Calculated properties

When CsIBr6 (P-1) (input structure in space group P-1) is calculated with DD-r²SCANH, the calculated smallest direct gap is 3.552 eV.
We ran evGW@r²SCAN on PtSeO4 (Cmcm) (P = 7.5 GPa) and found that its calculated smallest direct gap is 2.022 eV.
Measurements on InP (P63mc) find a band gap of 1.42 eV (nanostructure, 300 K, photoluminescence) and a hole mass of 0.81 m_e (nanostructure, along c, magneto-photoluminescence up to 29 T). We ran hybrid DFT (HSE06) on wurtzite indium phosphide (P63mc) (applied [0001]–[1-100] shear of +0.75%) and found that its calculated smallest direct gap is 1.470 eV, its hole mass (harmonic mean over directions) is 0.226 m_e, its energy relative to the unstrained cell is 0.137 meV/atom and its shear stress is 0.223 GPa.
We ran PET-OMAD-S+D3(BJ) (machine-learned potential) on C20H10N2 (P-1) and found that its lowest optical phonon at the zone centre (negative if imaginary) is 36.46 cm⁻¹.